According to r2SCAN+rVV10, ThSeS (space group P-62m) has a theoretical bandgap energy of 0.6 eV.
According to r2SCAN+rVV10, OsF₄ (space group Fdd2) has a theoretical bandgap energy of 0.2 eV.
According to HSE, Sr₂Cu₃O₄Cl₂ (space group I4/mmm) has a theoretical bandgap energy of 2.5 eV.
At the r²SCAN level, TlCo4S4 (space group I4/m) shows a theoretical bandgap energy of 0.0 eV.
At the HSE level, Li₄NbS₂Cl₃ (space group P6̄m2) shows a theoretical bandgap energy of 1.4 eV.
At the r2SCAN+rVV10 level, LaYAg₂Te₄ (space group P3̄m1) shows a theoretical bandgap energy of 0.8 eV.
According to HSE, Sr₂YTaO₆ (space group I4/m) has a theoretical bandgap energy of 5.5 eV. Experimentally, Sr2YTaO6 (P21/c) has an optical gap of 4.7 eV (at room temperature, from the onset of optical absorption).
According to HSE, Cs₃As₅O₉ (space group P31m) has a theoretical bandgap energy of 4.4 eV.
At the rev-vdW-DF2 level, MgTiN2 (space group R-3m) shows a theoretical bandgap energy of 0.3 eV.
At the GW (G0W0 from r2SCAN) level, LiBiTe₂ (space group R3̄m) (start: r²SCAN) shows a theoretical bandgap energy of 1.6 eV.
At the r2SCAN+U level, Sr₅La₂Mn₂O₁₀ (space group R3̄m) shows a theoretical bandgap energy of 1.7 eV.
At the HSE level, NaBeSb (space group P213) shows a theoretical bandgap energy of 1.5 eV.
According to HSE, ScHTe (space group P6̄m2) has a theoretical bandgap energy of 1.1 eV.
According to DD-r2SCANH with spin-orbit coupling, BaSb₂O₆ (space group P3̄1m) has a theoretical bandgap energy of 6.6 eV.
At the HSEsol level, BaMg₂Sb₂ (space group I4/mmm) shows a theoretical bandgap energy of 0.8 eV.
According to r2SCAN+U, perovskite-type MnSiO₃ has a theoretical bandgap energy of 4.8 eV.